DFT results

DFT (r2SCAN) predicts that orthorhombic lithium metasilicate (Cmc2<sub>1</sub>) has a cell volume per atom of 10 Å^3/atom. In experiments on it, the volume is 9.83 Å³/atom (298 K, diffraction).

hybrid DFT (HSE06) predicts that chalcopyrite CdGeP2 (I-42d) has a cell volume per atom of 22 Å^3/atom. When CdGeP2 (I-42d) is measured, the volume is 22.15 Å³/atom (diffraction).